SrZn(SeCN)4 (space group I-4c2) by r2SCAN -> calculated lowest direct bandgap 3.35 eV
TlSbSe2 (space group Cm) by HSE06 -> calculated lowest direct bandgap 0.75 eV; vs experimental value: TlSbSe2 (monoclinic, P21): band gap = 0.82 eV (single crystal)
cesium tungsten oxide (Cs2WO4) (space group P-3m1) by HSE06 -> calculated lowest direct bandgap 6.18 eV
SeO2 (space group Ama2) by HSE06 -> calculated lowest direct bandgap 5.57 eV
RbCd4As3 (space group P4/mmm) by HSE06 -> calculated lowest direct bandgap 0.62 eV
Sm4O4Se3 (space group Amm2) by HSE06 (remark: 4f levels left out) -> calculated lowest direct bandgap 2.18 eV; vs experimental value: optical gap = 1.9 eV (roughly, at an unstated temperature, by diffuse reflectance)
lead platinum iodide (PbPtI6) (space group R-3) by HSE06 -> calculated lowest direct bandgap 1.25 eV
cesium sodium palladium phosphide (CsNaPdP2) (space group C2/m) by HSE06 -> calculated lowest direct bandgap 1.85 eV